Simulation summary

1. ordered Rb0.5K1.5MnF6 [P-4m2]: PBE+U magnetization M 0.3 μB per atom
2. MnTiSr2O6 [Fm-3m], +2.4% biaxial strain in the (001) plane, other dimensions held: DFT-LDA (remark: doubtful) hole effective mass (harmonic mean over directions) 2.629 m_e, strain energy 17.53 meV/atom
3. Zn2MgO3 [Cm], +1.5% biaxial strain in the (001) plane: PET-OMAD-S (machine-learned potential) V/N 12 Å³ per atom
4. β-tridymite silicon dioxide, +1% biaxial strain in the (0001) plane: Vashishta (force field) V/N 17 Å³ per atom [expt.: unstrained SiO2 (P63/mmc): volume 15.23 Å³/atom (diffraction)]
5. indium tribromide [R-3c]: HSE06@PBE theoretical smallest direct gap 2.010 eV
6. ordered Ta0.4Nb0.6C [P-6m2]: DFT (PBEsol) crystal density 10.27 g cm⁻³, mean nearest-neighbour (NN) spacing 2.254 Å, lattice constant a 3.025 Å, c 14.29 Å, average of the 6 shortest interatomic distances from the C site 2.257 Å
7. ZrSi2N4 [R3m], +3.6% biaxial strain in the (0001) plane, other dimensions held: DFT (PBEsol) lowest zone-center optical phonon frequency (negative if imaginary) -110.6 1/cm, mean clamped-ion dielectric constant 7.978, n∞ (orientational average) 2.825, refractive index difference ne − no 0.172
8. Bi3TiHfCu [Pmm2]: DFT (PBE) (remark: doubtful: it includes the strain energy of another functional's geometry) heat of formation 0.0 eV atom⁻¹
9. ordered Hf0.5Zr0.5C [R-3m]: DFT (PBEsol) mean nearest-neighbour (NN) spacing 2.317 Å, lattice constant a 3.282 Å, c 16.07 Å, average of the 6 shortest interatomic distances from the Zr site 2.328 Å
10. MoTiN2 [P-6m2]: DFT (PBEsol) (remark: without LO-TO splitting) top zone-centre optical mode 610 1/cm
11. Ge2SbBiTe5 [P3m1]: rSCAN electron effective mass 0.09 m_e
12. ZrGe4SiN8 [R3m]: DFT (PBEsol) static dielectric constant 18
13. Al4RhCo3 [Im-3m], -0.75% biaxial strain in the (110) plane: DFT (PBEsol) DOS near EF (about ±0.2 eV) 0.402 states/eV per atom
14. ordered Nb0.5Ta0.5N [P-6m2], -1.5% biaxial strain in the (0001) plane: DFT (PBE) strain energy 11.44 meV/atom, average in-plane stress (tensile positive) -11.68 GPa
15. BiSc6Sb [P-6m2]: DFT (PBE) V/N 23 Å³ per atom
16. ordered AlP0.6As0.4 [R3m]: MACE-MPA-0 (machine-learned potential) lowest zone-center optical phonon frequency (negative if imaginary) 63.12 1/cm
17. GaAlP2 [Cm]: r2SCAN+D4 (remark: doubtful: it includes the strain energy of another functional's geometry) heat of formation -0.6 eV atom⁻¹
18. ordered Mg0.5Zn0.5O [Pmc21], -0.8% uniaxial strain along [100]: rigid-ion Morse (force field) strain energy 0.223 meV/atom, uniaxial tensile stress (negative in compression) -0.753 GPa
19. VMoW2S8 [Pmm2], -3% biaxial strain in the (010) plane: PBE+D3(BJ) V/N 16 Å³ per atom
20. Sn2NbTl [P63mc]: PET-MAD-S 1.6 (machine-learned potential) heat of formation 0.3 eV atom⁻¹
21. zincblende Si0.5Ge0.5 [F-43m], -2.25% biaxial strain in the (001) plane, other dimensions held: HSE06 hybrid DFT theoretical smallest direct gap 2.979 eV
22. PdCo3GeSi3 [R3]: r2SCAN meta-GGA (remark: doubtful: it includes the strain energy of another functional's geometry) heat of formation -0.3 eV atom⁻¹
23. BaMn4O8 [I4/m]: PBE+U magnetization M 1.1 μB per atom
24. cubic germanium monotelluride [Fm-3m]: DFT (PBEsol) polycrystalline longitudinal sound velocity 4.263 km s⁻¹, polycrystalline transverse sound velocity 2.660 km s⁻¹, ΘD (elastic) 295.7 K [expt.: GeTe (R3m): Debye temperature 166 K (calorimetric, from liquid-helium-range heat capacity); GeTe (rhombohedral, R3m): longitudinal speed of sound 3.384 km/s (ceramic, 300 K, ultrasonic flaw detector), transverse speed of sound 1.959 km/s (ceramic, 300 K, ultrasonic flaw detector)]
25. Sr2ZrSnO6 [I4/m]: MACE-MPA-0 (machine-learned potential) heat of formation -2.9 eV atom⁻¹
26. DyNi6Ga6 [P6/mmm]: DFT (PBE) heat of formation -0.5 eV atom⁻¹
27. In3Ca2As3 [P4mm], +0.5% uniaxial strain along [110]: r2SCAN meta-GGA DOS near EF (about ±0.2 eV) 0.259 states/eV per atom
28. ordered Zr0.5Ti0.5CrFe [Amm2], -3% biaxial strain in the (010) plane: DFT (PBE) longest Cr bond length in the first coordination shell 2.569 Å, lattice strain Δd/d0 of the (010) planes 3.063 %
29. rocksalt lanthanum monophosphide [Fm-3m], -3% biaxial strain in the (001) plane: DFT (PBE) theoretical energy band gap 0.0 eV
30. Sn2AuCo [P-3m1]: DFT (PBEsol) lowest zone-center optical phonon frequency (negative if imaginary) 100.3 1/cm
31. GaAlInYO6 [R3], -0.5% biaxial strain in the (0001) plane: r2SCAN meta-GGA lattice constant a 5.247 Å, c 13.33 Å, crystal density 6.211 g cm⁻³, mean nearest-neighbour (NN) spacing 1.960 Å, shortest bond length from In to its first coordination sphere 2.129 Å, longest In bond length in the first coordination shell 2.279 Å
32. aluminium [P6/mmm]: EAM (force field) V/N 17 Å³ per atom [expt.: Al (Fm-3m): volume 16.41 Å³/atom (diffraction)]